Simulation summary

DFT (r2SCAN) gives CuBS₂ [Pna2₁] a V/N of 14.1 A^3/atom.

DFT (r2SCAN) predicts that ZrTa2C3 [Immm] has a V/N of 11.7 A^3/atom.

DFT (r2SCAN) gives YSc₈GaS₁₀ [P1̄] a V/N of 20.3 A^3/atom.

DFT (r2SCAN) predicts that HfRu₈Si₇ [P4/mmm] has a V/N of 12.9 A^3/atom.

DFT (r2SCAN) gives Ir₄SiTe₇ [R3] a V/N of 21.9 A^3/atom.

DFT (r2SCAN) gives Ir₃AuSn₄ [P2₁/c] a V/N of 20.1 A^3/atom.

r²SCAN+rVV10 predicts that CsNa2TlSiO4 [Ima2] has a V/N of 16.7 A^3/atom.

r²SCAN+U predicts that NaCu6O8 [Fm-3m] has a V/N of 12.4 A^3/atom.

DFT (r2SCAN) predicts that Cr₃Si₅B [Cmcm] has a V/N of 11.0 A^3/atom.

DFT (r2SCAN) gives FePtAl₂ [P4/mmm] a V/N of 13.4 A^3/atom.

DFT (r2SCAN) predicts that CaHg₂O₂ [Cmc2₁] has a V/N of 18.8 A^3/atom.

DFT (r2SCAN) predicts that CaCu4Zn5In2 [P4/mbm] has a V/N of 15.6 A^3/atom.

DFT (r2SCAN) gives Hg₂Mn₂O₇ [Fd3̄m] a V/N of 11.0 A^3/atom.

DFT (r2SCAN) gives CdSiN₂ [I4̄2d] a V/N of 11.8 A^3/atom.

DFT (r2SCAN) gives BaCa(O₂)₂ [Pca2₁] a V/N of 14.9 A^3/atom.

DFT-LDA predicts that AlN [P4₂/mnm] has a V/N of 10.6 A^3/atom. Measurements on AlN (P63mc) find a volume of 10.43 Å³/atom (diffraction).